orthorhombic AlB₆N₇ (Fmm2)
functional: PET-MAD-S 1.6+D3(BJ) (machine-learned potential)
volume per atom: 9 Å^3/atom

tetragonal AlGa₂InP₄ (P4̄m2)
functional: PBEsol
volume per atom: 21 Å^3/atom

rhombohedral Zn₃CdMgO₅ (R3m)
functional: PBE
volume per atom: 13 Å^3/atom

cubic perovskite NbBaO₃, +1.5% uniaxial deformation along [110]
functional: PBE
volume per atom: 14 Å^3/atom
measured: unstrained NbBaO3 (Pm-3m): volume 13.18 Å³/atom (diffraction)

monoclinic Li₂N₂S₃O₃ (C2)
functional: PET-OMat-S (machine-learned potential)
volume per atom: 15 Å^3/atom

rhombohedral gallium(III) phosphide (R3̄m)
functional: PBE
volume per atom: 21 Å^3/atom
measured: GaP (F-43m): volume 20.24 Å³/atom (diffraction)

CdInGaSe4 (I-4), -3% biaxial strain in the (110) plane
functional: PBE
volume per atom: 27 Å^3/atom

RbO4Cl (F-43m)
functional: PET-OMat-S (machine-learned potential)
volume per atom: 20 Å^3/atom
measured: volume 18.65 Å³/atom (diffraction)

β-zirconium nitride iodide, (0001) plane strained biaxially by -0.5%
functional: r2SCAN+rVV10
volume per atom: 21 Å^3/atom

SiSn (R3m)
functional: MACE-MPA-0 (machine-learned potential)
volume per atom: 27 Å^3/atom

orthorhombic Al₃CuNiRh (Amm2)
functional: r2SCAN
volume per atom: 13 Å^3/atom

TiZr2O6 (Immm), at 2.5 GPa
functional: PET-OMat-S+D3(BJ) (machine-learned potential)
volume per atom: 10 Å^3/atom

trigonal Si₃C (P3m1), (0001) plane strained biaxially by +0.8%
functional: r2SCAN
volume per atom: 15 Å^3/atom

2H-aluminum nitride, (0001) plane strained biaxially by +2.4%
functional: PET-MAD-S 1.6 (machine-learned potential)
volume per atom: 11 Å^3/atom
measured: unstrained AlN (P63mc): volume 10.43 Å³/atom (diffraction)

rhombohedral Ti₂NiMnO₆ (R3)
functional: rigid-ion Morse (force field)
volume per atom: 11 Å^3/atom

rhombohedral Al₂GaScLu₄O₁₂ (R3), +2.4% uniaxial deformation along [11̄00]
functional: SevenNet-0 (machine-learned potential)
volume per atom: 12 Å^3/atom

monoclinic AlGaIn₂N₄ (Cm)
functional: PBE
volume per atom: 13 Å^3/atom

rhombohedral Bi₂CuLiS₆ (R3), (0001) plane strained biaxially by +1.2%
functional: MACE-MPA-0 (machine-learned potential)
volume per atom: 22 Å^3/atom

hexagonal Mo₃WS₈ (P6̄m2), (0001) plane strained biaxially by -1%
functional: PBE+D3(BJ)
volume per atom: 17 Å^3/atom

tetragonal nickel monoxide (P4/nmm)
functional: LDA
remark: doubtful
volume per atom: 10 Å^3/atom
measured: NiO (Fm-3m): volume 9.08 Å³/atom (diffraction)

rhombohedral Ga₃In₂N₅ (R3m), (0001) plane strained biaxially by +1%
functional: PBEsol
volume per atom: 13 Å^3/atom

tetragonal Nb₂CaBaO₆ (P4/mmm)
functional: PBE
volume per atom: 13 Å^3/atom

trigonal Ga₂SeS (P3m1), -1% uniaxial deformation along [112̄0]
functional: PBE+D3(BJ)
volume per atom: 23 Å^3/atom

trigonal AlB₅N₆ (P3m1), +1% uniaxial deformation along [11̄00]
functional: PBE
volume per atom: 7 Å^3/atom

Ta (Im-3m)
functional: PET-OMAD-S (machine-learned potential)
volume per atom: 18 Å^3/atom
measured: volume 18.01 Å³/atom (diffraction)

Ga8Se7S (P3m1), -0.5% biaxial strain in the (0001) plane
functional: PBE+D3(BJ)
volume per atom: 24 Å^3/atom

rhombohedral SnTiBiLiO₆ (R3), +1.5% uniaxial deformation along [112̄0]
functional: r2SCAN
volume per atom: 12 Å^3/atom

HfZrSi2O8 (I-4m2), +2.4% uniaxial strain along [100]
functional: PBE
volume per atom: 11 Å^3/atom

tetragonal Co₂SrAs₂ (I4/mmm)
functional: r2SCAN
volume per atom: 18 Å^3/atom

monoclinic SnCdSi₂O₇ (C2), (001) plane strained biaxially by +0.75%
functional: PBE
volume per atom: 12 Å^3/atom

WMoCo6 (P-6m2), at 20 GPa
functional: PET-OMat-S (machine-learned potential)
volume per atom: 11 Å^3/atom

hexagonal nickel monoboride (P6₃/mmc), (0001) plane strained biaxially by +1%
functional: PBEsol
volume per atom: 8 Å^3/atom
measured: unstrained NiB (Cmcm): volume 8.02 Å³/atom (diffraction)